HSE06 hybrid DFT run on PtSe (#84), neutral Pt interstitial, Pt-rich limit, 32-atom supercell (remark: doubtful: it includes the strain energy of another functional's geometry) finished: formation energy = 3.16 eV
r2SCAN meta-GGA run on Rh5Sn (Cmmm), neutral Rh vacancy (site 3 of 3), 36-atom cell finished: DOS near EF (about ±0.4 eV) = 1.140 states/eV per atom
HSE06 hybrid DFT run on Ti₃Sn (#221), Mn on the Ti site, 1/24 substitution (remark: doubtful: the cells may be in different spin or electronic states, so their differences needn't come from the stated change) finished: DOS near EF (about ±0.4 eV) = 0.569 states/eV per atom, spin polarization ratio near the Fermi energy = 1.90 %, net spin magnetization integrated over the cell = 2.252 μB
DFT (PBEsol) run on Hf₂TiNbSi₈ (#6), neutral Si vacancy (site 4 of 8), pure-element reservoirs, 24-atom supercell finished: formation energy = 1.34 eV
N12 run on Hg₂Zn₂Se₃Te (#115), neutral F interstitial, periodic cell with 32 atoms (remark: doubtful) finished: net spin magnetization integrated over the cell = 0.159 μB, maximum local spin moment = 0.063 μB
DFT (PBEsol) run on USbSe (P4/nmm) finished: cell parameter a = 4.098 Å, c-axis length = 8.439 Å, ρ = 10.28 g/cc, mean NN distance = 2.883 Å, smallest interatomic separation = 2.875 Å [observed: a = 4.173, c = 8.681 Å (diffraction)]
vdW-DF-cx run on MgPt₂Al (100) (#139), 6.1 Å thick film finished: DOS near EF (about ±0.2 eV) = 0.404 states/eV per atom
DFT-LDA run on Mo₂VSe₅Te (#8), isolated sheet, 2L finished: DOS near EF (about ±0.2 eV) = 0.356 states/eV per atom, spin polarization ratio near the Fermi energy = -12.18 %, maximum local spin moment = 0.737 μB